{"formula": "wurtzite CdSe", "sg": "P6_3mc, No. 186", "xc": "DFT-LDA", "hole mass (harmonic mean over directions) [m_e]": 0.141, "shear modulus (Hill average) [GPa]": 16.20, "Young's modulus (Hill average) [GPa]": 44.48, "elastic constant C11 [GPa]": 81.06, "elastic constant C12 [GPa]": 50.18, "observed": "hole mass = 0.6 m_e (density-of-states), shear modulus = 15.3 GPa, Young's modulus = 50 GPa, C11 = 70.46 GPa (hexagonal, single crystal, 298 K), C12 = 46.1 GPa (wurtzite)"}
{"formula": "O4SiSn", "sg": "R-3m, No. 166", "xc": "rigid-ion Morse (force field)", "lowest optical phonon at the zone centre (negative if imaginary) [cm⁻¹]": 13.39}
{"formula": "MoS2", "case": "atomically thin sheet, in-plane uniaxial ε = +1.6%, ⊥ shortest lattice translation", "xc": "DFT-LDA", "electron affinity [eV]": 4.26}
{"formula": "wurtzite LaN", "xc": "r²SCAN", "density [g/cm³]": 5.793, "mean distance to the nearest neighbour [Å]": 2.445, "lattice constant a [Å]": 4.157, "lattice constant c [Å]": 5.858, "mean distance from the La site to its 4 nearest neighbours [Å]": 2.449, "observed": "LaN (cubic, Fm-3m): density = 6.9 g/cm³ (theoretical)"}
{"formula": "Br6CaLaNa", "sg": "P312, No. 149", "xc": "GGA-PBEsol", "volume [Å³/atom]": 32.9}
{"formula": "CrMoSn2Te6", "case": "atomically thin sheet, in the unit cell of Ge2CrMoTe6", "xc": "GGA-PBE", "density of states within about 0.2 eV of the Fermi level [states/eV per atom]": 0.312, "spin polarisation near the Fermi level [%]": -2.97, "largest spin moment on one atom [μB]": 2.859}
{"formula": "C5GeSi2", "sg": "Cm, No. 8", "case": "-1% [100] uniaxial strain", "xc": "GGA-PBE", "energy relative to the unstrained cell [meV/atom]": 1.756, "uniaxial stress, positive in tension [GPa]": -5.747}
{"formula": "Br4PbSn", "sg": "P4/nmm, No. 129", "xc": "r2SCAN+rVV10", "volume [Å³/atom]": 30.3}
{"formula": "AlFeO6Y2", "sg": "Fm-3m, No. 225", "case": "in the unit cell of La2FeAlO6", "xc": "TPSS", "largest spin moment on one atom [μB]": 4.031}
{"formula": "Hf3V2N5", "sg": "R-3m", "case": "+2% biaxial strain in the (0001) plane", "xc": "DFT-LDA", "density of states within about 0.2 eV of the Fermi level [states/eV per atom]": 0.525}
{"formula": "CGe8Sn3", "sg": "Pm, No. 6", "xc": "GFN1-xTB (tight binding)", "elastic Debye temperature [K]": 221.8}
{"formula": "AlAsIn2P2", "sg": "P3m1, No. 156", "xc": "PET-MAD-S 1.6 (machine-learned potential)", "shear modulus (Hill average) [GPa]": 32.71, "Young's modulus (Hill average) [GPa]": 84.16, "elastic constant C11 [GPa]": 113.8, "elastic constant C12 [GPa]": 44.45, "elastic constant C13 [GPa]": 36.15, "elastic constant C33 [GPa]": 130.5}
{"formula": "La3NbO7", "sg": "Cmcm, No. 63", "case": "-1.2% [100] uniaxial strain", "xc": "PET-MAD-S 1.6 (machine-learned potential)", "energy relative to the unstrained cell [meV/atom]": 1.064, "uniaxial stress, positive in tension [GPa]": -1.880}
{"formula": "Pd", "case": "under 7.5 GPa pressure", "xc": "EAM (force field)", "volume [Å³/atom]": 14.2, "observed": "Pd (Fm-3m) at ambient pressure: volume = 14.71 Å³/atom (diffraction)"}
{"formula": "GeO8SiZn4", "sg": "P3m1, No. 156", "xc": "rigid-ion Morse (force field)", "remark": "without LO-TO splitting", "highest zone-center phonon [cm-1]": 896}
{"formula": "W2Mo2S3Se5", "sg": "Pm", "xc": "DFT-LDA", "remark": "doubtful", "electron effective mass [m_e]": 0.60}
{"formula": "Pd3Ru", "sg": "Pm-3m, No. 221", "xc": "r²SCAN", "remark": "doubtful", "density of states within about 0.2 eV of the Fermi level [states/eV per atom]": 1.473, "mean Fermi velocity [10⁵ m/s]": 3.212}
{"formula": "Fe", "sg": "Fm-3m, No. 225", "xc": "GGA-PBE", "remark": "doubtful", "elastic constant C44 [GPa]": 240.6, "Poisson's ratio (Hill average)": 0.250, "longitudinal speed of sound in a polycrystal [km/s]": 7.539, "transverse speed of sound in a polycrystal [km/s]": 4.354, "elastic Debye temperature [K]": 662.9, "observed": "Fe (Im-3m): longitudinal speed of sound = 5.85 km/s (293 K, isotropic solid), Debye temperature = 470 K (compiled low-temperature limit); Fe (cubic): transverse speed of sound = 3.23 km/s (0 K); Fe (α): Poisson's ratio = 0.29 (298 K, isotropic solid)"}
{"formula": "monoclinic NiP2", "sg": "C2/c, No. 15", "xc": "GGA-PBEsol", "remark": "doubtful: the gap is so narrow that the bands may be inverted", "electron effective mass [m_e]": 0.08}
{"formula": "MoSnTe4", "sg": "P3m1, No. 156", "xc": "GGA-PBE", "density of states within about 0.2 eV of the Fermi level [states/eV per atom]": 0.679}
{"formula": "Br3Cl3V2", "case": "atomically thin sheet", "xc": "PBEsol+U", "magnetic moment [μB/atom]": 0.50}
{"formula": "Ba2O6TiZr", "sg": "P4/mmm, No. 123", "case": "under 16 GPa pressure", "xc": "GGA-PBEsol", "computed band gap [eV]": 1.97, "observed": "Ba2O6TiZr (alloy, Pm-3m) at ambient pressure: band gap = 3.3 eV (diffuse reflectance)"}
{"formula": "Hf2Pd", "sg": "I4/mmm, No. 139", "xc": "PET-MAD-S 1.6 (machine-learned potential)", "volume [Å³/atom]": 19.3, "observed": "volume = 19.48 Å³/atom (diffraction)"}
{"formula": "Ag2Cl6LiSc", "sg": "Fm-3m, No. 225", "case": "under 4.5 GPa pressure", "xc": "r²SCAN", "volume [Å³/atom]": 20.8}